First-principles data

| Crystal | Symmetry | Case | Functional | Remark | Result | experiment |
|---|---|---|---|---|---|---|
| F₆MoScTl₂ | Fm3̄m | - | r2SCAN+U | - | calculated E_gap 0.52 eV | - |
| B2 AlRh | Pm3̄m | - | r2SCAN | - | magnetic moment per atom 0.00 Bohr magnetons per atom | - |
| Mn₃O₁₂Sr₃W₂ | C2 | - | r2SCAN | - | density ρ 6.59 g/cm^3; E_hull (compound itself excluded from the hull) 45 meV/atom; E_coh 5.85 eV per atom | - |
| NaO₆W₂ | P4/m | - | r2SCAN+U | the magnetic order is undecided | magnetic moment per atom 0.04 Bohr magnetons per atom | - |
| SbTeI | P3m1 | - | r2SCAN | - | ΔH_f -0.27 eV per atom | SbTeI (C2/m): formation enthalpy = -0.193 eV per atom (at 298 K, by electromotive force measurements) |
| BiBrO | R3̄m | spin polarisation off | PBE | - | ΔH_f -1.03 eV per atom | BiBrO (P4/nmm): formation enthalpy = -297 kJ/mol |
| Ta5S2 | I4/mmm | - | r2SCAN+rVV10 | - | density ρ 13.54 g/cm^3; E_coh 7.44 eV per atom; DOS at E_F 0.397 per eV per atom | - |
| PdICl | Pc | - | HSE06 | - | calculated E_gap 1.42 eV | - |
| Mn₇O₈ | I4̄ | - | r2SCAN+U | - | ΔH_f -1.83 eV per atom | - |
| Cr₂I₉La₄O₄ | C2/m | - | r2SCAN+U | the magnetic order is undecided | maximum on-site magnetic moment 3.56 μB; μ_0M_s 0.00 T; FM stabilisation energy against the most favourable competing order 0.0 meV per magnetic atom | - |
| B₄PaV | Cmmm | - | r2SCAN | - | volume per atom 10.2 A^3/atom | - |
| LiSi₂YZn₂ | P3̄m1 | - | r2SCAN | - | modulus of elasticity in shear 55.7 GPa; Young's modulus 135 GPa | - |